Calculated properties

compound, symmetry, system, lab value, method, remark, result
orthorhombic YSc4GaN6, "Cmmm, no. 65", -1.6% biaxial strain in the (010) plane, -, DFT (r2SCAN), -, cell parameter a 4.489 Å; cell length b 13.68 Å; c 4.485 Å; density ρ 5.093 g/cc; mean NN distance 2.228 Å; shortest bond length from Ga to its first coordination sphere 2.242 Å
orthorhombic LaVO3, -, +0.5% biaxial strain in the (001) plane, "LaVO3 (GdFeO3-type orthorhombic perovskite, Pnma): a = 5.555, b = 7.849, c = 5.553 Å (300 K, on the paper's own axes)", DFT (PBE), -, cell parameter a 5.622 Å; cell length b 7.923 Å; c 5.520 Å; density ρ 6.425 g/cc; mean NN distance 2.093 Å; shortest bond length from O to its first coordination sphere 2.012 Å
CaTiCo10, P6/mmm, -, -, DFT (PBE), doubtful, cell parameter a 4.774 Å; c 7.961 Å; density ρ 7.159 g/cc; mean NN distance 2.460 Å; shortest bond length from Ca to its first coordination sphere 2.756 Å; d_max from Ca to its first coordination shell 2.756 Å
MgSiN2, P3m1, +1.5% biaxial strain in the (0001) plane, "unstrained MgSiN2 (Pna21): density 3140 kg/m³ (ceramic, 300 K)", DFT (PBE), -, cell parameter a 3.155 Å; c 5.272 Å; density ρ 2.938 g/cc; mean NN distance 1.804 Å; shortest bond length from Si to its first coordination sphere 1.650 Å; d_max from Si to its first coordination shell 1.650 Å
La5Pb3, P63/mcm, -, -, DFT (PBE), -, cell parameter a 9.632 Å; c 7.082 Å; density ρ 7.682 g/cc; mean NN distance 3.342 Å
rhombohedral YSc2Al2N5, "R3m, no. 160", at 1.5 GPa, -, DFT (PBE), -, cell parameter a 3.141 Å; c 38.09 Å; density ρ 4.636 g/cc; mean NN distance 2.184 Å; shortest bond length from Al to its first coordination sphere 2.127 Å; d_max from Al to its first coordination shell 2.139 Å
ScInN2, C2/m, -2.25% biaxial strain in the (001) plane, -, DFT (PBEsol), -, cell parameter a 10.45 Å; cell length b 3.160 Å; c 5.661 Å; density ρ 6.745 g/cc; mean NN distance 2.214 Å; shortest bond length from Sc to its first coordination sphere 2.182 Å
quartz (SiO2), "P3_221, no. 154", +1% biaxial strain in the (0001) plane, "unstrained SiO2 (quartz, P3121): density 2.66 g/cm³ (amethyst variety); unstrained SiO2 (α-quartz, P3121): a = 4.91, c = 5.41 Å", DFT (PBE), -, cell parameter a 5.080 Å; c 5.506 Å; density ρ 2.433 g/cc; mean NN distance 1.626 Å; shortest bond length from Si to its first coordination sphere 1.626 Å; d_max from Si to its first coordination shell 1.628 Å
rhombohedral MgZn4S4Se, "R3m, no. 160", +4.5% uniaxial strain along [0001], -, DFT (PBE), -, cell parameter a 3.876 Å; c 50.56 Å; density ρ 3.734 g/cc; mean NN distance 2.417 Å; shortest bond length from Mg to its first coordination sphere 2.518 Å; d_max from Mg to its first coordination shell 2.544 Å
monoclinic VRuS4, "P2_1/c, no. 14", at 5 GPa, -, DFT (PBE), -, cell parameter a 5.700 Å; cell length b 5.683 Å; c 5.686 Å; density ρ 5.053 g/cc; mean NN distance 2.250 Å
monoclinic Mo4SSe5Te2, "Pm, no. 6", -, -, PBE+D3(BJ), -, cell parameter a 5.734 Å; cell length b 3.311 Å; c 12.87 Å; density ρ 7.244 g/cc; mean NN distance 2.527 Å; β (conventional cell) 90.01 deg
monoclinic MnFeNi, "Cm, no. 8", -1.5% uniaxial strain along [010], -, DFT (PBE), -, cell parameter a 4.349 Å; cell length b 2.464 Å; c 6.108 Å; density ρ 8.602 g/cc; mean NN distance 2.438 Å; shortest bond length from Fe to its first coordination sphere 2.426 Å
C36 TiCo2, -, -2% uniaxial strain along [0001], "unstrained TiCo2 (TiCo2(h), hexagonal, P63/mmc): a = 4.72 Å", DFT (PBEsol), -, cell parameter a 4.667 Å; c 14.81 Å; density ρ 7.883 g/cc; mean NN distance 2.418 Å; shortest bond length from Ti to its first coordination sphere 2.666 Å; d_max from Ti to its first coordination shell 2.852 Å
trigonal InAlPSb, "P3m1, no. 156", -, -, DFT (PBE), -, cell parameter a 4.254 Å; c 7.136 Å; density ρ 4.374 g/cc; mean NN distance 2.585 Å; shortest bond length from P to its first coordination sphere 2.534 Å; d_max from P to its first coordination shell 2.583 Å
trigonal HfZrBr3Cl3, "P31m, no. 157", -, -, PBE+D3(BJ), -, cell parameter a 6.596 Å; c 6.070 Å; density ρ 4.471 g/cc; mean NN distance 2.576 Å; shortest bond length from Hf to its first coordination sphere 2.514 Å; d_max from Hf to its first coordination shell 3.074 Å
rhombohedral Ru3Co2Ga5, "R-3m, no. 166", -, -, DFT (PBE), -, cell parameter a 4.199 Å; c 25.87 Å; density ρ 9.704 g/cc; mean NN distance 2.513 Å; shortest bond length from Co to its first coordination sphere 2.473 Å; d_max from Co to its first coordination shell 2.952 Å